DFT results

Task: estimate the DD-RSH-CAM result for Al replacing Mn in MnCrF$_5$ (#15) (1 in 4) (remark: doubtful).
Answer: computed largest E$_g$ near the Fermi energy 2.279 eV

Task: estimate the DD-RSH-CAM result for Gd replacing Y in BaYF$_5$ (#123) (1 in 4).
Answer: computed largest E$_g$ near the Fermi energy 11.91 eV, computed electronic gap between occupied and empty levels 11.91 eV, net μ$_{spin}$ per cell 7 μ_B and highest spin moment of any atom 6.915 μ_B

Task: estimate the r2SCAN result for the neutral Hg vacancy (next to 4 S) in Hg$_2$Zn$_5$S$_6$Se (#1) (28-atom cell).
Answer: computed largest E$_g$ near the Fermi energy 1.633 eV and computed electronic gap between occupied and empty levels 0.000 eV

Task: estimate the r²SCAN+rVV10 result for a sheet of TeSe2.
Answer: computed largest E$_g$ near the Fermi energy 0.632 eV and computed electronic gap between occupied and empty levels 0.632 eV

Experimentally, CdZn3O4 (alloy, P63mc) has a band gap of 2.46 eV (film, near-band-edge luminescence).
Q: What does HSE06 give for a neutral Zn vacancy (site 2 of 6) in CdZn3O4 (Pm) (32-atom cell)?
A: The computed largest E$_g$ near the Fermi energy is 1.209 eV, the computed electronic gap between occupied and empty levels is 0.273 eV, the net μ$_{spin}$ per cell is 2 μ_B and the highest spin moment of any atom is 0.504 μ_B.

As measured, undoped MgGeO3 (Pbca) has an optical gap of 5.68 eV (polycrystal, 295 K, diffuse reflectance).
Q: What does r²SCAN0 give for Mn replacing Mg in MgGeO$_3$ ilmenite (1 in 8)?
A: The computed largest E$_g$ near the Fermi energy is 5.186 eV, the computed electronic gap between occupied and empty levels is 5.186 eV, the net μ$_{spin}$ per cell is 5 μ_B and the highest spin moment of any atom is 4.591 μ_B.

Task: estimate the HSE06 result for Sc$_2$PbHfO$_6$ (#146).
Answer: computed largest E$_g$ near the Fermi energy 4.288 eV and computed electronic gap between occupied and empty levels 4.288 eV

Task: estimate the HISS result for MgHg$_3$SeTe$_3$ (#160).
Answer: computed largest E$_g$ near the Fermi energy 0.416 eV and computed electronic gap between occupied and empty levels 0.416 eV

Measurements on Mg2PN3 (Cmc21) find a band gap of 5.0 eV (powder, diffuse reflectance).
Task: estimate the HSE06 result for Mg2PN3 (Cmc21).
Answer: computed largest E$_g$ near the Fermi energy 5.095 eV and computed electronic gap between occupied and empty levels 5.095 eV

Q: What does HSE06 give for Sb substituting for Se (site 3 of 4) in Cd5ZnS2Se4 (Cm) (1 in 12)?
A: The computed largest E$_g$ near the Fermi energy is 0.920 eV and the computed electronic gap between occupied and empty levels is 0.000 eV.

Task: estimate the HSE06 result for Au substituting for Mg in MgLaNO (Pmc21) (1 in 8).
Answer: computed largest E$_g$ near the Fermi energy 1.672 eV, computed electronic gap between occupied and empty levels 0.000 eV, net μ$_{spin}$ per cell 1 μ_B and highest spin moment of any atom 0.150 μ_B

Task: estimate the HSE06 result for Hg substituting for Al (site 6 of 6) in Al8P7As (Amm2) (1 in 16).
Answer: computed largest E$_g$ near the Fermi energy 1.525 eV, computed electronic gap between occupied and empty levels 0.000 eV and highest spin moment of any atom 0.136 μ_B